| Crystal | Symmetry | System | experiment | Functional | Remark | Result |
|---|---|---|---|---|---|---|
| rocksalt LaSb | - | - | volume 34.35 Å³/atom (diffraction) | GGA-PBE | - | volume 35.1 Å³/atom |
| CrTiSi4 | #3 | - | - | GGA-PBE | - | lattice constant a 4.587 Å; lattice constant b 12.79 Å; lattice constant c 4.602 Å; β of the conventional cell 119.6 ° |
| SnNaN | #186 | -3% [0001] uniaxial strain | - | GGA-PBEsol | without LO-TO splitting | top optical phonon 522 cm-1 |
| WHfN2 | #187 | - | - | SevenNet-0 (machine-learned potential) | - | lowest optical phonon at the zone centre (negative if imaginary) 56.18 cm⁻¹ |
| ZnHgMgS3 | #156 | - | - | GGA-PBEsol | - | lowest optical phonon at the zone centre (negative if imaginary) 31.33 cm⁻¹ |
| Ir4Ta2TiZrSi4 | #6 | - | - | GGA-PBE | - | shortest distance from Ti to its first shell of neighbours 2.694 Å; longest distance from Ti to its first shell of neighbours 2.973 Å |
| Sn2PbSrO6 | #123 | - | - | SevenNet-0 (machine-learned potential) | - | volume 14.0 Å³/atom |
| IrCuAl2 | P3m1 | on the lattice of NiCuAl2 | - | GGA-PBEsol | - | mean distance to the nearest neighbour 2.469 Å; mean distance from the Ir site to its 12 nearest neighbours 2.645 Å |
| CsAuCuI3 | Ama2 | - | - | HSE06+D3(BJ) | - | computed band gap 2.21 eV |
| As2O3 | - | freestanding sheet | - | PBE+D3 | - | computed band gap 4.33 eV |
| Si2N2O | Cmc21 | -4.5% biaxial strain in the (001) plane | - | HSE06@PBE | - | computed smallest direct gap 7.281 eV |
| Sn4Se5S3 | #8 | ε_biax = +2% in the (010) plane, all other strains zero | - | r²SCAN | doubtful | hole mass (harmonic mean over directions) 0.722 m_e |
| ZnMgSeTe | #160 | - | - | GGA-PBEsol | - | volume 27.3 Å³/atom |
| GaScO3 | #12 | - | - | GGA-PBE | - | density 4.433 g/cm³; mean distance to the nearest neighbour 1.909 Å; lattice constant a 12.97 Å; lattice constant b 3.198 Å; lattice constant c 6.013 Å; β of the conventional cell 102.4 ° |
| Lu3GaO6 | #146 | same cell size and shape as GaSc3O6 | - | r²SCAN | doubtful | hole mass (harmonic mean over directions) 4.067 m_e |
| Pt3V | #221 | - | saturation moment per atom 0.025 μB (4.2 K, high-field magnetization to 150 kOe) | GGA-PBEsol | - | net moment 0.32 μB/atom |
| hcp Ni | P63/mmc | - | Ni (Fm-3m): volume 10.94 Å³/atom (diffraction) | GGA-PBEsol | - | volume 10.4 Å³/atom |
| BiLiF4 | #166 | - | - | PET-MAD-S 1.6+D3(BJ) (machine-learned potential) | - | shear modulus (Hill average) 19.57 GPa; Young's modulus (Hill average) 52.17 GPa; elastic constant C11 114.0 GPa; elastic constant C12 68.27 GPa; elastic constant C13 32.77 GPa; elastic constant C33 46.37 GPa |
| GeSi6C | #6 | +0.8% [010] uniaxial strain | - | GFN1-xTB (tight binding) | - | density of states within about 0.2 eV of the Fermi level 0.063 states/eV per atom; energy relative to the unstrained cell 0.387 meV/atom; uniaxial stress, positive in tension 1.002 GPa |
| Ag3AsSe3 | #161 | - | formation enthalpy -101.8 kJ/mol (powder, 298 K, EMF with solid electrolyte) | SCAN | - | energy of formation -0.11 eV/atom |
| Al2Cu3Ag3 | #6 | - | - | DFT-LDA | - | density of states within about 0.2 eV of the Fermi level 0.307 states/eV per atom |
| ZnSiO3 | #44 | relaxed from the Cm phase | - | GGA-PBEsol | - | energy relative to the Imm2 structure 0.010 meV/atom |
| Co3SeSn2S | R3m | - | - | GGA-PBEsol | - | volume 15.5 Å³/atom |
| TiHf3Se8 | - | freestanding sheet | - | HSE | - | electron affinity 5.02 eV |
| InAg2Mg | #225 | - | - | SCAN | - | density of states within about 0.2 eV of the Fermi level 0.192 states/eV per atom; mean Fermi velocity 14.90 10⁵ m/s |
| Sn2HF | #115 | under 6 GPa | - | GGA-PBE | - | lattice constant a 3.159 Å; lattice constant c 6.802 Å; density 6.296 g/cm³; mean distance to the nearest neighbour 2.250 Å; mean distance from the Sn site to its 2 nearest neighbours 2.174 Å |
| In2Sb2AlP5 | #8 | - | - | LAK | - | computed smallest direct gap 0.833 eV |
| h-BN | #194 | - | volume 9.04 Å³/atom (diffraction) | rev-vdW-DF2 | - | volume 9.0 Å³/atom |
| CdMgSe2 | #186 | same cell size and shape as MgZnSe2 | - | GLLB-SC | - | computed band gap 2.87 eV |
| ZrAsBr | - | freestanding sheet | - | GGA-PBE | doubtful | ionization energy 6.17 eV |
| In3PAs2 | #119 | - | - | optB88-vdW | - | volume 28.4 Å³/atom |
| FeMnGe4 | #97 | - | - | GGA-PBEsol | - | energy of formation -0.15 eV/atom |